Computed values

Cl replacing S in tetragonal Hg3STe2 [I-4m2, #119] (sublattice concentration 1/5) was studied in PBEsol, where its lattice constant a equals 4.539 Å, its lattice constant c equals 18.82 Å, its mean distance from the doped site to its 4 nearest neighbours equals 3.119 Å and its change in volume per atom equals 2.675 %.

Pd replacing Ge in orthorhombic ZnGeO3 [Pnma, #62] (sublattice concentration 1/8) was studied in HSE06, where its lattice constant a equals 5.087 Å, its lattice constant b equals 7.333 Å, its lattice constant c equals 5.010 Å, its mean distance from the doped site to its 6 nearest neighbours equals 1.975 Å and its change in volume per atom equals 1.063 %.

Sb replacing Te (site 3 of 4) in monoclinic Cd6ZnSe3Te4 [Cm, #8] (12.5% Sb doping) was studied in r2SCAN, where its lattice constant a equals 14.81 Å, its lattice constant b equals 4.404 Å, its lattice constant c equals 13.52 Å, its mean distance from the doped site to its 4 nearest neighbours equals 2.728 Å and its change in volume per atom equals -0.269 %.

Within r2SCAN, Mn substituting for Sc (12-fold site) in Sc6MoAs2 [P-62m] (1 in 18) is found to have a lattice constant a of 7.253 Å, a lattice constant c of 4.023 Å, a mean distance from the doped site to its 12 nearest neighbours of 3.012 Å and a change in volume per atom of -1.371 %.

Within rVV10, Fe replacing Mn in triclinic MnI4 [P-1, #2] (sublattice concentration 1/6) is found to have a lattice constant a of 6.888 Å, a lattice constant b of 7.452 Å, a lattice constant c of 7.457 Å, a mean distance from the doped site to its 6 nearest neighbours of 2.681 Å and a change in volume per atom of -0.673 %.

tetragonal ScFe4Al8 [I4/mmm, #139] was studied in r2SCAN, where its lattice constant a equals 8.612 Å and its lattice constant c equals 4.969 Å. Measurements on it find a = 8.623, c = 5.008 Å (8 K).

Within r2SCAN, Te replacing P (site 1 of 2) in monoclinic In3PAs2 [Pm, #6] (sublattice concentration 1/4) is found to have a lattice constant a of 7.517 Å, a lattice constant b of 4.334 Å, a lattice constant c of 10.58 Å, a mean distance from the doped site to its 4 nearest neighbours of 2.889 Å and a change in volume per atom of 4.296 %.

wurtzite-stannite Cu2MnSiSe4 was studied in r2SCAN, where its lattice constant a equals 7.906 Å, its lattice constant b equals 6.755 Å and its lattice constant c equals 6.497 Å.